Calculated properties

When InSc3 [Fm-3m, #225] is calculated with PBE, the cell volume per atom is 23.3 Å3/atom. When InSc3 (P63/mmc) is measured, the volume is 23.13 Å³/atom (diffraction).
When CaK2O6Te2 [R-3m, #166] is calculated with r2SCAN, the cell volume per atom is 18.4 Å3/atom.
When ThSnTe [P4/nmm] is calculated with r2SCAN, the cell volume per atom is 30.0 Å3/atom.
When Cs3FH4Pd [P4/mmm, #123] is calculated with r²SCAN+rVV10, the cell volume per atom is 21.7 Å3/atom.
When wurtzite-stannite Cu2MgS4Si is calculated with r2SCAN, the cell volume per atom is 18.6 Å3/atom. As measured, Cu2MgS4Si (Pmn21) has a volume of 18.83 Å³/atom (293 K, diffraction).
We ran r2SCAN on YNiAs [P-6m2] and found that its cell volume per atom is 18.2 Å3/atom.
We ran r²SCAN+rVV10 on AuCd2S4Y [P-3m1, #164] and found that its cell volume per atom is 25.7 Å3/atom.
When HgKr3 [P6_3/mmc, #194] is calculated with r²SCAN+rVV10, the cell volume per atom is 42.3 Å3/atom.
When Cs2AgClF8 [Immm] is calculated with r2SCAN, the cell volume per atom is 18.3 Å3/atom.
We ran r2SCAN on AlCsH4 [I4_1/amd, #141] and found that its cell volume per atom is 19.0 Å3/atom.
When Na2O3S2 [Cm, #8] is calculated with r²SCAN+rVV10, the cell volume per atom is 18.3 Å3/atom. When Na2O3S2 (P21/c) is measured, the volume is 16.00 Å³/atom (diffraction).
When InS [I4/mmm] is calculated with r²SCAN+rVV10, the cell volume per atom is 22.0 Å3/atom. As measured, InS (Pnnm) has a volume of 23.29 Å³/atom (diffraction).
We ran r2SCAN on Se4SiSn2 [Pc, #7] and found that its cell volume per atom is 31.7 Å3/atom.
We ran r2SCAN on AsOsP [Pmn2_1, #31] and found that its cell volume per atom is 15.9 Å3/atom.
We ran optB86b-vdW on B2KNbO6 [Cm, #8] and found that its cell volume per atom is 13.9 Å3/atom.
When NaMg(HCO2)3 [P2_13, #198] is calculated with r2SCAN, the cell volume per atom is 13.1 Å3/atom.
We ran r2SCAN on ThCuSbO [P4/nmm] and found that its cell volume per atom is 18.8 Å3/atom.
When KO3RbSn2 [R-3m, #166] is calculated with HSE06, the cell volume per atom is 22.6 Å3/atom.
When Cl2Se3Tl2 [C2, #5] is calculated with r²SCAN+rVV10, the cell volume per atom is 29.6 Å3/atom.
When BeMoO7Y2 [Cm, #8] is calculated with r2SCAN, the cell volume per atom is 13.7 Å3/atom.
When Li2PtAl [F-43m] is calculated with r2SCAN, the cell volume per atom is 13.6 Å3/atom. When it is measured, the volume is 13.47 Å³/atom (diffraction).
We ran r2SCAN on AgPbSeI [P3m1] and found that its cell volume per atom is 33.6 Å3/atom.
We ran r²SCAN+rVV10 on AlC5N5Os [Imm2, #44] and found that its cell volume per atom is 19.0 Å3/atom.
When IRuTcY2 [P6_3mc, #186] is calculated with r²SCAN+rVV10, the cell volume per atom is 25.3 Å3/atom.
When Al2InLu [P4/mmm, #123] is calculated with r2SCAN, the cell volume per atom is 19.8 Å3/atom.
We ran r2SCAN on SrCuSF [Cmme] and found that its cell volume per atom is 18.2 Å3/atom. Experimentally, SrCuSF (P4/nmm) has a volume of 16.94 Å³/atom (diffraction).
When LiLuCo2B8 [Amm2] is calculated with r2SCAN, the cell volume per atom is 8.6 Å3/atom.
We ran r2SCAN on AuSb7Te [P3m1, #156] and found that its cell volume per atom is 29.2 Å3/atom.
When CaN4Ta2Zr [P-3m1, #164] is calculated with PBEsol, the cell volume per atom is 11.4 Å3/atom.
We ran r2SCAN on HgSrTl2 [Cmcm, #63] and found that its cell volume per atom is 29.6 Å3/atom.
We ran r2SCAN on Cu3HoI6 [Pmn2_1, #31] and found that its cell volume per atom is 34.2 Å3/atom.
When wurtzite CdS [P63mc] is calculated with HSE06+D3, the cell volume per atom is 24.5 Å3/atom. In the lab, it shows a volume of 25.12 Å³/atom (diffraction).